Simulation summary

With Boltzmann equation in the hybrid HSE06, we obtain for Cu6ZnFe2Ge3S12 (space group I-4) (temperature: 300) (remark: without scattering by spins) an average κ$_{L}$ at 300 K (HSE06, BTE) of 5.80 W m-1 K-1, a lowest directional lattice thermal conductivity at 300 K from the Boltzmann transport equation with HSE06 of 5.72 W m-1 K-1 and an anisotropy factor κ$_{lat}$(max)/κ$_{lat}$(min) at T = 300 K from the BTE with the HSE06 hybrid functional of 1.04.

Calculations on ferroelectric perovskite cadmium titanate (space group #33) (temperature: 300) with Boltzmann equation in the hybrid HSE06 yield an average κ$_{L}$ at 300 K (HSE06, BTE) of 3.17 W m-1 K-1, a lowest directional lattice thermal conductivity at 300 K from the Boltzmann transport equation with HSE06 of 2.68 W m-1 K-1, an anisotropy factor κ$_{lat}$(max)/κ$_{lat}$(min) at T = 300 K from the BTE with the HSE06 hybrid functional of 1.30, a mode-averaged relative phonon linewidth ⟨Γ/ω⟩ (HSE06 + BTE, 300 K) of 5.03 % and a ratio of coherences' conductivity κ$_{C}$ to total lattice thermal conductivity at 300 K (Boltzmann equation, HSE06) of 32.18 %.

Calculations on lithium copper antimonide (Li$_{2}$CuSb) (space group #216) (temperature: 300) with Boltzmann equation in the hybrid HSE06 yield an average κ$_{L}$ at 300 K (HSE06, BTE) of 3.56 W m-1 K-1, a lowest directional lattice thermal conductivity at 300 K from the Boltzmann transport equation with HSE06 of 3.56 W m-1 K-1, an anisotropy factor κ$_{lat}$(max)/κ$_{lat}$(min) at T = 300 K from the BTE with the HSE06 hybrid functional of 1.00, a mode-averaged relative phonon linewidth ⟨Γ/ω⟩ (HSE06 + BTE, 300 K) of 3.32 % and a ratio of coherences' conductivity κ$_{C}$ to total lattice thermal conductivity at 300 K (Boltzmann equation, HSE06) of 6.93 %.

With Boltzmann equation in the hybrid HSE06, we obtain for barium calcium uranium oxide (Ba$_{2}$CaUO$_{6}$) (space group #14) (temperature: 300) an average κ$_{L}$ at 300 K (HSE06, BTE) of 1.77 W m-1 K-1, a lowest directional lattice thermal conductivity at 300 K from the Boltzmann transport equation with HSE06 of 1.63 W m-1 K-1, an anisotropy factor κ$_{lat}$(max)/κ$_{lat}$(min) at T = 300 K from the BTE with the HSE06 hybrid functional of 1.15, a mode-averaged relative phonon linewidth ⟨Γ/ω⟩ (HSE06 + BTE, 300 K) of 4.11 % and a ratio of coherences' conductivity κ$_{C}$ to total lattice thermal conductivity at 300 K (Boltzmann equation, HSE06) of 20.32 %.

Calculations on Zn$_{3}$Al$_{2}$SeS$_{5}$ (space group #1) (temperature: 300) with Boltzmann equation in the hybrid HSE06 yield an average κ$_{L}$ at 300 K (HSE06, BTE) of 9.73 W m-1 K-1, a κ$_{L}$ along the lowest-κ$_{L}$ direction (HSE06, 300 K) of 9.30 W m-1 K-1, an anisotropy factor κ$_{lat}$(max)/κ$_{lat}$(min) at T = 300 K from the BTE with the HSE06 hybrid functional of 1.10, a mode-averaged relative phonon linewidth ⟨Γ/ω⟩ (HSE06 + BTE, 300 K) of 1.36 % and a ratio of coherences' conductivity κ$_{C}$ to total lattice thermal conductivity at 300 K (Boltzmann equation, HSE06) of 1.22 %.

Calculations on ZnWO4 (space group P2/c) (temperature: 300) with Boltzmann equation in the hybrid HSE06 yield an average κ$_{L}$ at 300 K (HSE06, BTE) of 3.65 W m-1 K-1, a lowest directional lattice thermal conductivity at 300 K from the Boltzmann transport equation with HSE06 of 1.94 W m-1 K-1, an anisotropy factor κ$_{lat}$(max)/κ$_{lat}$(min) at T = 300 K from the BTE with the HSE06 hybrid functional of 2.85, a mode-averaged relative phonon linewidth ⟨Γ/ω⟩ (HSE06 + BTE, 300 K) of 2.90 % and a ratio of coherences' conductivity κ$_{C}$ to total lattice thermal conductivity at 300 K (Boltzmann equation, HSE06) of 10.00 %. Experiment gives it a thermal conductivity of 3.17 W/(m K) (along b, 300 K, steady-state longitudinal heat flow).

Calculations on tetragonal lithium metaborate (temperature: 300) with Boltzmann equation in the hybrid HSE06 yield an average κ$_{L}$ at 300 K (HSE06, BTE) of 36.65 W m-1 K-1, a lowest directional lattice thermal conductivity at 300 K from the Boltzmann transport equation with HSE06 of 35.84 W m-1 K-1, an anisotropy factor κ$_{lat}$(max)/κ$_{lat}$(min) at T = 300 K from the BTE with the HSE06 hybrid functional of 1.07, a mode-averaged relative phonon linewidth ⟨Γ/ω⟩ (HSE06 + BTE, 300 K) of 0.80 % and a ratio of coherences' conductivity κ$_{C}$ to total lattice thermal conductivity at 300 K (Boltzmann equation, HSE06) of 1.00 %.

Calculations on half-Heusler LuNiSb (temperature: 300) with Boltzmann equation in the hybrid HSE06 yield an average κ$_{L}$ at 300 K (HSE06, BTE) of 10.84 W m-1 K-1, a lowest directional lattice thermal conductivity at 300 K from the Boltzmann transport equation with HSE06 of 10.84 W m-1 K-1, an anisotropy factor κ$_{lat}$(max)/κ$_{lat}$(min) at T = 300 K from the BTE with the HSE06 hybrid functional of 1.00, a mode-averaged relative phonon linewidth ⟨Γ/ω⟩ (HSE06 + BTE, 300 K) of 0.80 % and a ratio of coherences' conductivity κ$_{C}$ to total lattice thermal conductivity at 300 K (Boltzmann equation, HSE06) of 0.48 %. Experimentally, LuNiSb (F-43m) has a thermal conductivity of 5.9 W/(m K) (polycrystal, 300 K, less the electrons' part, laser flash).